DFT results

## Pd8Si2S (space group P-1), neutral Pd vacancy (13-fold site), 33-atom cell, from the pure elements
r²SCAN+D3(BJ) results
remark: doubtful: it includes the strain energy of another functional's geometry
energy of formation: 1.26 eV

## LuO3Y (space group Cm, no. 8), barium substituting for lutetium (site 2 of 3), 1-in-6 replacement
r²SCAN+rVV10 results
net spin magnetization integrated over the cell: 1 μ_B
highest spin moment of any atom: 0.497 μ_B

## GdVO4 (space group I41/amd)
HSE12s results
calculated band gap: 4.73 eV

## Hf2Si2Ti (space group P4/mbm, no. 127)
rev-vdW-DF2 results
density of states within about 0.4 eV of the Fermi energy: 0.795 states/eV per atom

## AlAs2In5Sb4 (space group Pm, no. 6), tin substituting for indium (site 1 of 5), 1-in-10 replacement
GGA-PBEsol results
remark: doubtful
substitution energy: 0.54 eV

## GaIn2N6Sc3 (space group P-3m1, no. 164), neutral oxygen interstitial defect, supercell size: 36 atoms
r²SCAN results
largest atomic shift in the host crystal: 0.763 Å

## AlV15 (space group Pm-3m, no. 221), neutral vanadium vacancy (site 1 of 4), supercell size: 32 atoms
GGA-PBEsol results
density of states within about 0.4 eV of the Fermi energy: 1.418 states/eV per atom

## CSc5 (space group C2/m, no. 12)
GGA-PBEsol results
density of states within about 0.4 eV of the Fermi energy: 1.302 states/eV per atom

## CaGaGeRh2 (space group I4mm, no. 107), silicon substituting for gallium, 1-in-5 replacement
GGA-PBEsol results
substitution energy: -0.86 eV

## As4NiPd3Zr3 (space group Pm, no. 6), neutral antisite nickel on the zirconium sublattice (next to 5 As, 1 Ni and 4 Pd), relative to the pure elements, supercell of 33 atoms
SevenNet-l3i5 (machine-learned potential) results
energy of formation: 2.53 eV

## Pd2S3Se (space group P21, no. 4)
HSE results
remark: doubtful: it relaxed to a cell whose proportions differ from the given one's by over 8%
calculated band gap: 1.66 eV

## Mg3O8Sn5 (space group Cmm2, no. 35), atomically thin sheet, 2 ML
rev-vdW-DF2 results
electron effective mass: 3.15 m_e

## Al3AsPSb (space group P1, no. 1), neutral phosphorus vacancy (site 1 of 2), supercell size: 48 atoms
DD-PBE0 results
calculated largest gap near EF: 0.634 eV
calculated HOMO-LUMO energy gap ΔEHL: 0.634 eV
net spin magnetization integrated over the cell: 1 μ_B
highest spin moment of any atom: 0.140 μ_B

## InScTe2 (space group R3m, no. 160)
HSE results
density of states within about 0.4 eV of the Fermi energy: 0.157 states/eV per atom

## Na2Cu2ZrS4 (space group C2/m), (001) surface, 6.5 Å film
SevenNet-0+D3(BJ) (machine-learned potential) results
surface energy γ: 0.50 J m⁻²

## Fe3Ni5Pd3Pt (space group Pm, no. 6), neutral antisite iron on the palladium sublattice (next to 4 Fe, 3 Ni, 3 Pd and 2 Pt), relative to the pure elements, supercell of 24 atoms
r²SCAN+rVV10 results
remark: doubtful: it includes the strain energy of another functional's geometry
energy of formation: 0.14 eV

## (110) SeTeZn2 surface (space group I-42d, no. 122), film thickness 14.5 Å
SOGGA results
VBM depth below vacuum: 5.33 eV

## (001) AsScSe surface (space group Pnma, no. 62), film thickness 18.1 Å
HSE results
surface energy γ: 0.65 J m⁻²

## S6SnTiV (space group R3, no. 146), atomically thin sheet, 2 ML
r²SCAN+rVV10 results
density of states within about 0.2 eV of the Fermi energy: 0.319 states/eV per atom

## AgAu5, (10-10)-cut slab, thickness ≈ 9 Å, indexed as {11-20} in the underlying hexagonal cell
rev-vdW-DF2 results
WF: 5.35 eV

## ε-Ti2N (space group P42/mnm), Cd substituting for Ti, 1 in 16
v2-sregTM results
density of states within about 0.4 eV of the Fermi energy: 0.558 states/eV per atom

## In2Al3P4Sb (space group R3m), (11-20) surface, 6.1 Å film
HSE results
VBM depth below vacuum: 5.49 eV

## AlF5Nb (space group C2/m, no. 12)
LDA results
remark: doubtful: the average over energy may be far from the value at the Fermi level itself, and can even change the other way
density of states within about 0.4 eV of the Fermi energy: 0.732 states/eV per atom

## Se3TeZr2 (space group C2/m, no. 12), atomically thin sheet, 1L
vdW-DF-C09 results
electron affinity: 5.10 eV

## AgAu2In2Sn (space group P-4m2, no. 115), neutral antisite indium on the silver sublattice, relative to the pure elements, supercell of 24 atoms
HSE results
remark: doubtful: it includes the strain energy of another functional's geometry
energy of formation: -0.86 eV

## CaMgSn6 (space group P4/mmm, no. 123), hafnium substituting for calcium, 1-in-4 replacement
BEEF-vdW results
density of states within about 0.4 eV of the Fermi energy: 0.465 states/eV per atom

## Cu3Nb2O8 (space group P-1, no. 2)
r²SCAN results
remark: not the ground state
highest spin moment of any atom: 0.681 μ_B
lab value: ordered moment = 0.89 μB (for Cu, the larger of two copper sites' moments, at 1.6 K, by neutron diffraction, on a powder)

## Hf2Ti2SnS10 (space group C2/m)
r²SCAN+rVV10+SOC results
remark: doubtful
electron effective mass: 0.74 m_e

## NbNi2Pt6, (100)-cut slab, thickness ≈ 11 Å, indices referred to the ordered cell, Ir substituted for the outermost Pt
optB88-vdW results
WF: 4.85 eV

## (100) MnTiV2 surface (space group Immm, no. 71), film thickness 8.8 Å
r²SCAN results
remark: doubtful
density of states within about 0.2 eV of the Fermi energy: 0.885 states/eV per atom
spin polarisation of the electronic states near the Fermi level: 21.10 %
highest spin moment of any atom: 4.099 μ_B

## InMg3Pd3 (space group R-3m, no. 166), gold substituting for palladium, 1-in-12 replacement
r²SCAN results
unit-cell parameter a: 8.994 Å
c-axis lattice parameter: 5.501 Å
average distance from the dopant site to its 8 nearest neighbors: 2.783 Å
change in cell volume per atom: 0.920 %

## monoclinic O3Sc2, yttrium substituting for scandium (site 2 of 3), 1-in-18 replacement
DD-PBE0 results
calculated largest gap near EF: 5.684 eV
calculated HOMO-LUMO energy gap ΔEHL: 5.684 eV
lab value: undoped O3Sc2 (Ia-3): band gap = 6.0 eV (approximate)